{"formula": "tetragonal AlLiSi", "sg": "P4/nmm, no. 129", "xc": "GGA-PBEsol", "ρ_calc [g/cm^3]": 1.968, "nearest-neighbor distance averaged over all atoms [angstrom]": 2.579, "unit cell dimension a [angstrom]": 3.976, "c lattice constant [angstrom]": 6.619, "Li-site bond length averaged over the 13 nearest neighbours [angstrom]": 3.094}
{"formula": "tetragonal CuRuTa2", "sg": "P4mm, no. 99", "xc": "r²SCAN", "ρ_calc [g/cm^3]": 14.26, "nearest-neighbor distance averaged over all atoms [angstrom]": 2.651, "unit cell dimension a [angstrom]": 3.208, "c lattice constant [angstrom]": 5.955, "Ta-site bond length averaged over the 14 nearest neighbours [angstrom]": 2.928}
{"formula": "cubic ZnBa", "sg": "Pm-3m, no. 221", "xc": "GGA-PBEsol", "ρ_calc [g/cm^3]": 5.323, "nearest-neighbor distance averaged over all atoms [angstrom]": 3.450, "unit cell dimension a [angstrom]": 3.984, "Zn-site bond length averaged over the 8 nearest neighbours [angstrom]": 3.450, "experiment": "a = 4.09 Å (CsCl type)"}
{"formula": "cubic Mg2Si", "case": "+1% equibiaxial strain in (110)", "xc": "r²SCAN", "ρ_calc [g/cm^3]": 1.978, "nearest-neighbor distance averaged over all atoms [angstrom]": 2.744, "minimum distance from Mg to its nearest neighbors [angstrom]": 2.744, "distance from magnesium to the furthest atom in its first coordination sphere [angstrom]": 2.766, "out-of-plane strain normal to (110) [%]": -0.382, "experiment": "unstrained Mg2Si (CaF2 type, Fm-3m): density 1.988 g/cm³"}
{"formula": "tetragonal VWGeSi3", "sg": "P4mm, no. 99", "xc": "GGA-PBEsol", "ρ_calc [g/cm^3]": 8.124, "nearest-neighbor distance averaged over all atoms [angstrom]": 2.568, "unit cell dimension a [angstrom]": 3.185, "c lattice constant [angstrom]": 7.893, "V-site bond length averaged over the 10 nearest neighbours [angstrom]": 2.594}
{"formula": "NbGa2", "sg": "P6/mmm", "xc": "r²SCAN", "ρ_calc [g/cm^3]": 8.079, "nearest-neighbor distance averaged over all atoms [angstrom]": 2.641, "unit cell dimension a [angstrom]": 4.460, "c lattice constant [angstrom]": 2.772, "Ga-site bond length averaged over the 3 nearest neighbours [angstrom]": 2.575}
{"formula": "rock-salt CaSe", "sg": "Fm-3m", "xc": "GGA-PBEsol", "ρ_calc [g/cm^3]": 3.897, "nearest-neighbor distance averaged over all atoms [angstrom]": 2.938, "unit cell dimension a [angstrom]": 5.876, "Ca-site bond length averaged over the 6 nearest neighbours [angstrom]": 2.938, "experiment": "density 3.8 g/cm³, a = 5.92 Å (cF8)"}
{"formula": "tetragonal AgRuTa2", "sg": "I4/mmm, no. 139", "xc": "GGA-PBEsol", "ρ_calc [g/cm^3]": 14.81, "nearest-neighbor distance averaged over all atoms [angstrom]": 2.819, "unit cell dimension a [angstrom]": 4.028, "c lattice constant [angstrom]": 7.890, "Ag-site bond length averaged over the 12 nearest neighbours [angstrom]": 2.829}
{"formula": "cubic ScN", "xc": "GGA-PBEsol", "ρ_calc [g/cm^3]": 4.377, "nearest-neighbor distance averaged over all atoms [angstrom]": 2.236, "unit cell dimension a [angstrom]": 4.473, "Sc-site bond length averaged over the 6 nearest neighbours [angstrom]": 2.236, "experiment": "density 4.2 g/cm³, a = 4.505 Å (NaCl type)"}
{"formula": "hexagonal TaZrC2", "sg": "P-6m2, no. 187", "xc": "GGA-PBEsol", "ρ_calc [g/cm^3]": 10.49, "nearest-neighbor distance averaged over all atoms [angstrom]": 2.250, "unit cell dimension a [angstrom]": 3.195, "c lattice constant [angstrom]": 5.302, "Ta-site bond length averaged over the 6 nearest neighbours [angstrom]": 2.228}
{"formula": "beta-SrBr2", "sg": "Fm-3m, no. 225", "xc": "GGA-PBEsol", "ρ_calc [g/cm^3]": 4.200, "nearest-neighbor distance averaged over all atoms [angstrom]": 3.167, "unit cell dimension a [angstrom]": 7.314, "Br-site bond length averaged over the 4 nearest neighbours [angstrom]": 3.167, "experiment": "SrBr2 (tetragonal, P4/n): density 4.216 g/cm³ (298 K)"}
{"formula": "tetragonal ordered Hf0.75Ti0.25H2", "sg": "I4/mmm, no. 139", "xc": "GGA-PBEsol", "ρ_calc [g/cm^3]": 10.07, "nearest-neighbor distance averaged over all atoms [angstrom]": 1.962, "unit cell dimension a [angstrom]": 4.795, "c lattice constant [angstrom]": 8.484, "average nearest-neighbor distance around Ti (CN = 8) [angstrom]": 1.943, "average nearest-neighbor distance around Hf (CN = 8) [angstrom]": 2.019}
{"formula": "cubic ordered Na1.25Li0.75Te", "sg": "P-43m, no. 215", "xc": "GGA-PBEsol", "ρ_calc [g/cm^3]": 3.133, "nearest-neighbor distance averaged over all atoms [angstrom]": 3.005, "unit cell dimension a [angstrom]": 6.996, "average nearest-neighbor distance around Li (CN = 4) [angstrom]": 3.006, "average nearest-neighbor distance around Na (CN = 4) [angstrom]": 3.045}
{"formula": "cubic Laves phase Al2Y", "xc": "GGA-PBEsol", "ρ_calc [g/cm^3]": 3.988, "nearest-neighbor distance averaged over all atoms [angstrom]": 2.919, "unit cell dimension a [angstrom]": 7.807, "Y-site bond length averaged over the 16 nearest neighbours [angstrom]": 3.273, "experiment": "density 3.933 g/cm³ (X-ray density), a = 7.853 Å (C15)"}
{"formula": "elpasolite Cs2NaScF6", "sg": "Fm-3m", "xc": "GGA-PBEsol", "ρ_calc [g/cm^3]": 4.377, "nearest-neighbor distance averaged over all atoms [angstrom]": 2.280, "unit cell dimension a [angstrom]": 8.791, "Sc-site bond length averaged over the 6 nearest neighbours [angstrom]": 2.029, "experiment": "a = 8.853 Å (cubic, perovskite-related)"}
{"formula": "tetragonal RuVN", "sg": "P4/nmm, no. 129", "xc": "GGA-PBEsol", "ρ_calc [g/cm^3]": 8.951, "nearest-neighbor distance averaged over all atoms [angstrom]": 1.999, "unit cell dimension a [angstrom]": 2.818, "c lattice constant [angstrom]": 7.757, "V-site bond length averaged over the 5 nearest neighbours [angstrom]": 2.019}
{"formula": "monoclinic ordered Sc0.75Ga0.25N", "sg": "Cm, no. 8", "xc": "GGA-PBEsol", "ρ_calc [g/cm^3]": 4.250, "nearest-neighbor distance averaged over all atoms [angstrom]": 2.041, "unit cell dimension a [angstrom]": 11.07, "lattice parameter b [angstrom]": 3.546, "c lattice constant [angstrom]": 6.315, "β (conventional cell) [deg]": 124.7}
{"formula": "tetragonal AlRhRuW", "sg": "P4mm, no. 99", "xc": "r²SCAN", "ρ_calc [g/cm^3]": 12.34, "nearest-neighbor distance averaged over all atoms [angstrom]": 2.599, "unit cell dimension a [angstrom]": 2.866, "c lattice constant [angstrom]": 6.799, "W-site bond length averaged over the 14 nearest neighbours [angstrom]": 2.858}
{"formula": "hexagonal TaVCP", "sg": "P-6m2, no. 187", "xc": "GGA-PBEsol", "ρ_calc [g/cm^3]": 7.538, "nearest-neighbor distance averaged over all atoms [angstrom]": 2.203, "unit cell dimension a [angstrom]": 3.984, "c lattice constant [angstrom]": 4.406, "P-site bond length averaged over the 5 nearest neighbours [angstrom]": 2.261}
{"formula": "HfTi3C4", "sg": "P4/mmm", "xc": "GGA-PBEsol", "ρ_calc [g/cm^3]": 7.287, "nearest-neighbor distance averaged over all atoms [angstrom]": 2.136, "unit cell dimension a [angstrom]": 3.107, "c lattice constant [angstrom]": 8.740, "Ti-site bond length averaged over the 6 nearest neighbours [angstrom]": 2.185}
{"formula": "HgBe2P2", "sg": "P-3m1", "xc": "r²SCAN", "ρ_calc [g/cm^3]": 5.974, "nearest-neighbor distance averaged over all atoms [angstrom]": 2.347, "unit cell dimension a [angstrom]": 3.667, "c lattice constant [angstrom]": 6.695, "Hg-site bond length averaged over the 6 nearest neighbours [angstrom]": 2.843}
{"formula": "half-Heusler InLiSi", "xc": "GGA-PBEsol", "ρ_calc [g/cm^3]": 4.182, "nearest-neighbor distance averaged over all atoms [angstrom]": 2.683, "unit cell dimension a [angstrom]": 6.197, "In-site bond length averaged over the 4 nearest neighbours [angstrom]": 2.683}
{"formula": "tetragonal CuPtMo2", "sg": "P4mm, no. 99", "xc": "r²SCAN", "ρ_calc [g/cm^3]": 12.74, "nearest-neighbor distance averaged over all atoms [angstrom]": 2.634, "unit cell dimension a [angstrom]": 3.226, "c lattice constant [angstrom]": 5.640, "Pt-site bond length averaged over the 14 nearest neighbours [angstrom]": 2.865}
{"formula": "B2 InRh", "xc": "GGA-PBEsol", "ρ_calc [g/cm^3]": 11.13, "nearest-neighbor distance averaged over all atoms [angstrom]": 2.763, "unit cell dimension a [angstrom]": 3.190, "Rh-site bond length averaged over the 8 nearest neighbours [angstrom]": 2.763, "experiment": "a = 3.2 Å (CsCl type (B2))"}
{"formula": "antifluorite Na2Se", "case": "under uniaxial strain of -3% in the [001] direction", "xc": "GGA-PBEsol", "ρ_calc [g/cm^3]": 2.715, "nearest-neighbor distance averaged over all atoms [angstrom]": 2.918, "minimum distance from Na to its nearest neighbors [angstrom]": 2.918, "distance from sodium to the furthest atom in its first coordination sphere [angstrom]": 2.918, "avg. transverse strain εT [%]": 0.766, "experiment": "unstrained Na2Se (Fm-3m): density 2.625 g/cm³ (283 K)"}
{"formula": "orthorhombic SrSi", "sg": "Cmcm, no. 63", "xc": "GGA-PBEsol", "ρ_calc [g/cm^3]": 3.585, "nearest-neighbor distance averaged over all atoms [angstrom]": 2.844, "unit cell dimension a [angstrom]": 4.746, "lattice parameter b [angstrom]": 11.28, "c lattice constant [angstrom]": 4.005, "Si-site bond length averaged over the 2 nearest neighbours [angstrom]": 2.467, "experiment": "density 3.47 g/cm³ (CrB type (CaSi isotype), single crystal, X-ray density), a = 4.826, b = 11.337, c = 4.052 Å (on the paper's own axes)"}
{"formula": "Li", "sg": "Im-3m", "xc": "GGA-PBEsol", "ρ_calc [g/cm^3]": 0.571, "nearest-neighbor distance averaged over all atoms [angstrom]": 2.970, "unit cell dimension a [angstrom]": 3.429, "Li-site bond length averaged over the 8 nearest neighbours [angstrom]": 2.970, "experiment": "density 533 kg/m³ (β, bcc), a = 3.51 Å (298 K)"}
{"formula": "3C-SiC", "case": "under uniaxial strain of -2% in the [110] direction", "xc": "GGA-PBEsol", "ρ_calc [g/cm^3]": 3.248, "nearest-neighbor distance averaged over all atoms [angstrom]": 1.875, "minimum distance from Si to its nearest neighbors [angstrom]": 1.875, "distance from silicon to the furthest atom in its first coordination sphere [angstrom]": 1.888, "avg. transverse strain εT [%]": 0.313, "experiment": "unstrained SiC (β, zincblende, F-43m): density 3.217 g/cm³ (x-ray)"}
{"formula": "GaAs", "case": "under uniaxial strain of -2.4% in the [110] direction", "xc": "GGA-PBEsol", "ρ_calc [g/cm^3]": 5.362, "nearest-neighbor distance averaged over all atoms [angstrom]": 2.434, "minimum distance from As to its nearest neighbors [angstrom]": 2.434, "distance from arsenic to the furthest atom in its first coordination sphere [angstrom]": 2.450, "avg. transverse strain εT [%]": 0.517, "experiment": "unstrained GaAs (F-43m): density 5.32 g/cm³ (semi-insulating)"}
{"formula": "tetragonal Mg2CdS3", "sg": "I-4m2, no. 119", "xc": "GGA-PBEsol", "ρ_calc [g/cm^3]": 3.061, "nearest-neighbor distance averaged over all atoms [angstrom]": 2.458, "unit cell dimension a [angstrom]": 4.050, "c lattice constant [angstrom]": 17.02, "Mg-site bond length averaged over the 4 nearest neighbours [angstrom]": 2.448}
{"formula": "hcp Cd", "xc": "GGA-PBEsol", "remark": "doubtful: the k-mesh, or the interpolation on it, may be too coarse", "ρ_calc [g/cm^3]": 8.998, "nearest-neighbor distance averaged over all atoms [angstrom]": 3.009, "unit cell dimension a [angstrom]": 3.009, "c lattice constant [angstrom]": 5.291, "Cd-site bond length averaged over the 12 nearest neighbours [angstrom]": 3.087, "experiment": "density 8.65 g/cm³ (distorted hexagonal), a = 2.979, c = 5.616 Å (hcp, polycrystal, 298 K, powder x-ray diffraction)"}
{"formula": "TiAlN", "sg": "I-4m2", "xc": "r²SCAN", "ρ_calc [g/cm^3]": 4.166, "nearest-neighbor distance averaged over all atoms [angstrom]": 2.022, "unit cell dimension a [angstrom]": 4.171, "c lattice constant [angstrom]": 8.145, "Al-site bond length averaged over the 3 nearest neighbours [angstrom]": 2.071}